Calculated properties

| Compound | Space group | System | observed | Method | Remark | Result |
|---|---|---|---|---|---|---|
| chalcopyrite lithium indium ditelluride | - | - | - | DFT (PBEsol) | - | shear modulus (VRH average) 10.33 GPa; polycrystalline Young's modulus (Hill) 27.38 GPa; C11 33.38 GPa; C12 19.96 GPa; C13 22.86 GPa |
| Cu2RhPt | P4mm | - | - | PET-MAD-S 1.6 (machine-learned potential) | - | volume 13.1 Å³ per atom |
| AlBNAs | R3m | -3% biaxial strain in the (0001) plane, other dimensions held | - | PET-OMat-S (machine-learned potential) | - | energy difference ΔE with respect to the unstrained lattice 28.50 meV/atom; average in-plane stress (tensile positive) -12.70 GPa |
| AlB2-type HfB2 | P6/mmm | at 5 GPa | - | DFT (PBEsol) | - | c-axis resistivity scaling figure of merit (ρ_0λ) 23.32 10⁻¹⁶ Ω m² |
| W2RuAl5 | P4/mmm | - | - | DFT (PBEsol) | - | bulk elastic modulus 176 GPa |
| HgMg2S3 | P3m1 | - | - | DFT (PBEsol) | - | volume 23.5 Å³ per atom |
| HfZrNb2N4 | Cmmm | - | - | PET-OMat-S (machine-learned potential) | - | frequency of the lowest Γ-point optical mode (negative values denote imaginary frequencies) -47.21 1/cm |
| KTaO3 | Pm-3m | - | bulk modulus 235 GPa (cubic perovskite, adiabatic) | DFT (PBEsol) | - | bulk elastic modulus 204 GPa |
| infinite-layer CaCuO2 | - | - | CaCuO2 (infinite-layer, P4/mmm): highest zone-centre phonon 573 cm⁻¹ (film, 300 K, infrared reflectivity) | r2SCAN meta-GGA | without LO-TO splitting | highest-frequency Γ mode without LO–TO splitting 601 1/cm |
| In2PAs | P-4m2 | - | - | DFT (PBEsol) | - | density 5.213 g cm⁻³; average distance from each atom to its closest neighbor 2.575 Å; unit-cell parameter a 4.229 Å; lattice parameter c 5.977 Å; As-site bond length averaged over the 4 nearest neighbours 2.619 Å |
| 6H-SiC | P63mc | +3% uniaxial strain along [0001] | unstrained SiC (6H, P63mc): hole mass 1 m_e (single overall value) | DFT (PBEsol) | - | harmonic mean of the directional hole effective masses 0.693 mₑ; energy difference ΔE with respect to the unstrained lattice 14.66 meV/atom; applied uniaxial stress (σ > 0 for tension) 15.16 GPa |
| CdZn2SSe2 | I-4m2 | - | - | DFT (PBEsol) | without LO-TO splitting | highest-frequency Γ mode without LO–TO splitting 284 1/cm |
| FeSi-type ruthenium monosilicide | P213 | - | - | PET-OMAD-S (machine-learned potential) | - | volume 12.9 Å³ per atom |
| CdHgSe2 | P-4m2 | - | - | DFT (PBE) | - | volume 30.6 Å³ per atom |
| PdNiSi4 | R-3m | - | - | PET-OMat-S (machine-learned potential) | - | shear modulus (VRH average) 32.07 GPa; polycrystalline Young's modulus (Hill) 89.01 GPa; C11 184.7 GPa; C12 113.6 GPa; C13 104.2 GPa; C33 178.1 GPa |
| yuanjiangite (AuSn) | - | at p = 6 GPa | AuSn (P63/mmc) at ambient pressure: resistivity 8 μΩ cm (298 K) | DFT (PBEsol) | - | intrinsic resistivity at 300 K 10.2 μΩ·cm |
| hexagonal vanadium diboride | - | at p = 15 GPa | VB2 (P6/mmm) at ambient pressure: resistivity 13 μΩ cm (295 K, handbook value) | r2SCAN meta-GGA | - | phonon resistivity ρ_ph perpendicular to c at room temperature 7.384 μΩ·cm; ρ_c (phonon-limited, 300 K) 5.247 μΩ·cm; electron-phonon coupling strength λ 0.296; electronic mean free path ℓ at room temperature 11.45 nm |
| Pb2SnSe2Te | I4/mmm | - | - | PET-MAD-S 1.6 (machine-learned potential) | - | bulk elastic modulus 44 GPa |
| InAuAgSn | P3m1 | - | - | DFT (PBE) | - | density of states N(E) averaged over approximately E_F ± 0.2 eV 0.358 states/eV per atom; average Fermi velocity 10.15 10⁵ m/s |
| hexagonal close-packed elemental ruthenium | - | at p = 3 GPa | Ru (P63/mmc) at ambient pressure: shear modulus 175 GPa (298 K), Young's modulus 414 GPa (static); Ru (hcp, P63/mmc) at ambient pressure: C11 563 GPa (300 K); Ru (hexagonal, P63/mmc) at ambient pressure: C12 187.4 GPa (single crystal, 293 K, ultrasonic) | DFT (PBEsol) | - | density of states N(E) averaged over approximately E_F ± 0.2 eV 0.753 states/eV per atom; average Fermi velocity 7.073 10⁵ m/s; shear modulus (VRH average) 220.8 GPa; polycrystalline Young's modulus (Hill) 550.9 GPa; C11 650.4 GPa; C12 219.6 GPa |
| cubic Laves phase ZrMo2 | - | (001) in-plane biaxial strain of -1.2% | - | DFT (PBEsol) | - | density of states N(E) averaged over approximately E_F ± 0.2 eV 0.542 states/eV per atom; direction-averaged Drude plasma frequency 5.150 eV; ħω_p,ab 5.097 eV; ω_p ∥ c 5.254 eV; ρ_0λ averaged over transport directions 11.31 10⁻¹⁶ Ω m²; ρ_0λ within the basal plane 11.49 10⁻¹⁶ Ω m² |
| tetragonal barium dioxide | I4/mmm | [110], [001] shear strain component = +4.5% | - | HSE06@PBE | - | theoretical lowest direct band-gap energy E_dir 3.949 eV |
| GaBPSb | P3m1 | +3% biaxial strain in the (0001) plane | - | PBE0@PBE | - | theoretical energy band gap 1.68 eV |
| L12 ZrIr3 | Pm-3m | - | - | DFT (PBEsol) | - | density of states N(E) averaged over approximately E_F ± 0.2 eV 0.671 states/eV per atom; average Fermi velocity 5.247 10⁵ m/s; direction-averaged Drude plasma frequency 6.252 eV; ρ_0λ averaged over transport directions 7.705 10⁻¹⁶ Ω m² |
| HfTiNi2Sn2 | P-4m2 | - | - | DFT (PBEsol) | - | density 9.128 g cm⁻³; average distance from each atom to its closest neighbor 2.573 Å; avg. distance from Hf to its 4 NNs 2.599 Å; avg. distance from Ti to its 4 NNs 2.561 Å |
| sodium antimony hexafluoride | Fm-3m | under uniaxial strain of -1.5% in the [111] direction | unstrained NaSbF6 (Fm-3m): volume 17.13 Å³/atom (diffraction) | DFT-LDA | - | volume 17.3 Å³ per atom |
| SrNi2As2 | I4/mmm | - | - | r2SCAN meta-GGA | doubtful: it relaxed to a cell whose proportions differ from the given one's by over 8% | volume 18.3 Å³ per atom |
| GeSi3 | P-4m2 | -1.6% biaxial strain in the (001) plane | - | DFT (PBEsol) | - | shear modulus (VRH average) 60.01 GPa; polycrystalline Young's modulus (Hill) 148.9 GPa; C11 188.1 GPa; C12 35.77 GPa; C13 62.66 GPa; C33 162.2 GPa |
| magnesium selenide | Cmc21 | - | - | PBE+D3 | - | volume 26.5 Å³ per atom |
| InGaNSb | R3m | - | - | DFT (PBEsol) | without LO-TO splitting | highest-frequency Γ mode without LO–TO splitting 540 1/cm |
| lithium borocarbide | P63/mmc | at p = 3 GPa | - | r2SCAN meta-GGA | - | volume 7.4 Å³ per atom |
| zinc-blende cadmium(II) telluride | F-43m | - | hole mass 0.72 m_e | DFT (PBE) | - | harmonic mean of the directional hole effective masses 0.154 mₑ |